At the DFT-LDA level, a neutral Ge interstitial in GeSi7 (P1) (32-atom cell) shows a theoretical maximum gap around the Fermi energy of 0.418 eV and a theoretical highest occupied to lowest unoccupied eigenvalue gap of 0.000 eV.

According to DD-r²SCANH, a neutral Na-site vacancy in Na2ZrF6 (P-31m) (simulation box of 27 atoms) has a theoretical maximum gap around the Fermi energy of 9.902 eV, a theoretical highest occupied to lowest unoccupied eigenvalue gap of 0.000 eV, a net μ_spin per cell of 1 μB and a largest local spin magnetic moment μ_spin of 0.181 μB.

At the DD-r²SCANH level, a Sb dopant on a P site (next to 4 N) in P4N6O (Pnnm) (1-in-16 replacement) shows a theoretical maximum gap around the Fermi energy of 5.731 eV and a theoretical highest occupied to lowest unoccupied eigenvalue gap of 5.731 eV.

At the DD-r²SCANH level, a neutral Sb-on-Ga antisite defect in GaAl5Sb6 (R3) (simulation box of 48 atoms) shows a theoretical maximum gap around the Fermi energy of 0.873 eV and a theoretical highest occupied to lowest unoccupied eigenvalue gap of 0.873 eV.

According to r2SCAN meta-GGA, N substituting for O (4-fold site) in KVS2O8 (R-3) (1 in 32) has a theoretical maximum gap around the Fermi energy of 0.982 eV and a theoretical highest occupied to lowest unoccupied eigenvalue gap of 0.000 eV.

According to TASK, a Ta dopant on a Sn site (next to 2 S and 4 Se) in Sn3GeS3Se5 (Pm) (1-in-6 replacement) (remark: doubtful: the moment doesn't fit the electron count, so bands are partly filled on this k-mesh) has a theoretical maximum gap around the Fermi energy of 0.508 eV and a theoretical highest occupied to lowest unoccupied eigenvalue gap of 0.000 eV.

At the N12-SX level, a Sc dopant on a Nb site (3-fold site) in hexagonal perovskite Ba5Nb4O15 (1-in-4 replacement) shows a theoretical maximum gap around the Fermi energy of 1.608 eV, a theoretical highest occupied to lowest unoccupied eigenvalue gap of 0.952 eV, a net μ_spin per cell of 2 μB and a largest local spin magnetic moment μ_spin of 0.570 μB. As measured, undoped Ba5Nb4O15 (P-3m1) has a band gap of 3.59 eV (powder, UV-vis diffuse reflectance).

According to HSE06 hybrid DFT, a S dopant on a Te site (next to 6 Pb) in Pb3SnSeTe3 (P4mm) (1-in-12 replacement) has a theoretical maximum gap around the Fermi energy of 0.322 eV and a theoretical highest occupied to lowest unoccupied eigenvalue gap of 0.322 eV.

At the r²SCAN+rVV10 level, Al2Te2BrI (Cm) shows a theoretical maximum gap around the Fermi energy of 2.181 eV and a theoretical highest occupied to lowest unoccupied eigenvalue gap of 2.181 eV.

At the HSE06 hybrid DFT level, P substituting for Se (3-fold site) in LaCuSe2 (P21/c) (1 in 16) shows a theoretical maximum gap around the Fermi energy of 1.147 eV, a theoretical highest occupied to lowest unoccupied eigenvalue gap of 0.146 eV and a largest local spin magnetic moment μ_spin of 0.235 μB.

According to HSE06 hybrid DFT, Al2MnWO8 (Cmmm) has a theoretical maximum gap around the Fermi energy of 1.922 eV, a theoretical highest occupied to lowest unoccupied eigenvalue gap of 1.922 eV and a largest local spin magnetic moment μ_spin of 2.910 μB.

At the r²SCAN+rVV10 level, trigonal GeSb4Te7 shows a theoretical maximum gap around the Fermi energy of 0.340 eV and a theoretical highest occupied to lowest unoccupied eigenvalue gap of 0.340 eV. Experiment gives GeSb4Te7 (amorphous) an optical gap of 0.5 eV (film, optical transmission).

At the HSE06 hybrid DFT level, RbKPtTe2 (Imm2) shows a theoretical maximum gap around the Fermi energy of 1.698 eV and a theoretical highest occupied to lowest unoccupied eigenvalue gap of 1.698 eV.

At the DFT (PBEsol) level, a Sr dopant on a Ra site in RaPdO2 (Cmcm) (25% Sr-doped) shows a theoretical maximum gap around the Fermi energy of 0.665 eV and a theoretical highest occupied to lowest unoccupied eigenvalue gap of 0.665 eV.

At the HSE06 hybrid DFT level, a Mg dopant on a Zr site in c-Zr3N4 (1-in-12 replacement) shows a theoretical maximum gap around the Fermi energy of 1.761 eV and a theoretical highest occupied to lowest unoccupied eigenvalue gap of 0.000 eV. In the lab, undoped Zr3N4 (cubic Th3P4 type, I-43d) shows a band gap of 1.6 eV (direct; spectroscopy combined with theory, soft X-ray spectroscopy).

At the HSE06 hybrid DFT level, an As dopant on a Si site in high-pressure clinoenstatite (MgSiO3) (1-in-8 replacement) shows a theoretical maximum gap around the Fermi energy of 2.372 eV, a theoretical highest occupied to lowest unoccupied eigenvalue gap of 2.108 eV, a net μ_spin per cell of 1 μB and a largest local spin magnetic moment μ_spin of 0.259 μB. Measurements on undoped MgSiO3 (enstatite, Pbca) find a band gap of 8.8 eV (300 K, normal-incidence specular reflectance).

At the r²SCAN0 level, a neutral Se-on-S antisite defect in Ga4Se3S (C2/m) (simulation box of 32 atoms) shows a theoretical maximum gap around the Fermi energy of 2.865 eV and a theoretical highest occupied to lowest unoccupied eigenvalue gap of 2.865 eV.

At the HSE06 hybrid DFT level, a Li dopant on a Si site (site 2 of 2) in kyanite (Al2SiO5) (1-in-8 replacement) shows a theoretical maximum gap around the Fermi energy of 4.696 eV, a theoretical highest occupied to lowest unoccupied eigenvalue gap of 1.669 eV, a net μ_spin per cell of 3 μB and a largest local spin magnetic moment μ_spin of 0.777 μB. Experiment gives undoped Al2SiO5 (kyanite, P-1) a band gap of 9.4 eV (300 K, normal-incidence specular reflectance).

At the DFT (PBEsol) level, a Mo dopant on a P site in monazite-type BiPO4 (1-in-4 replacement) shows a theoretical maximum gap around the Fermi energy of 1.856 eV and a theoretical highest occupied to lowest unoccupied eigenvalue gap of 0.339 eV. When BiPO4 (P21/c) is measured, the optical gap is 3.8 eV (from a Tauc plot for an indirect gap, at an unstated temperature, by diffuse reflectance, on a powder).

At the PBEsol+SOC level, Al2O3 (Pbcn) shows a theoretical maximum gap around the Fermi energy of 5.648 eV and a theoretical highest occupied to lowest unoccupied eigenvalue gap of 5.648 eV. Measurements on Al2O3 (α, R-3c) find a band gap of 8.8 eV (direct).

According to GFN1-xTB (tight binding), an As dopant on a S site (site 2 of 7) in W3MoS7Te (P3m1) (1-in-28 replacement) has a theoretical maximum gap around the Fermi energy of 0.510 eV and a theoretical highest occupied to lowest unoccupied eigenvalue gap of 0.000 eV.

At the HSE06 hybrid DFT level, a Cr dopant on an Ag site in AgNCO (Cmcm) (1-in-8 replacement) (remark: doubtful: the moment doesn't fit the electron count, so bands are partly filled on this k-mesh) shows a theoretical maximum gap around the Fermi energy of 1.417 eV, a theoretical highest occupied to lowest unoccupied eigenvalue gap of 0.000 eV, a net μ_spin per cell of 4.75 μB and a largest local spin magnetic moment μ_spin of 3.675 μB. In the lab, undoped AgNCO (Cmcm) shows an optical gap of 4.0 eV (optical).

According to r²SCAN+D4, Hg2Zn5Se2Te5 (P1) has a theoretical maximum gap around the Fermi energy of 0.739 eV and a theoretical highest occupied to lowest unoccupied eigenvalue gap of 0.739 eV.

At the DD-r²SCANH level, Ba3SrTa2O9 (P63/m) shows a theoretical maximum gap around the Fermi energy of 6.790 eV and a theoretical highest occupied to lowest unoccupied eigenvalue gap of 6.790 eV.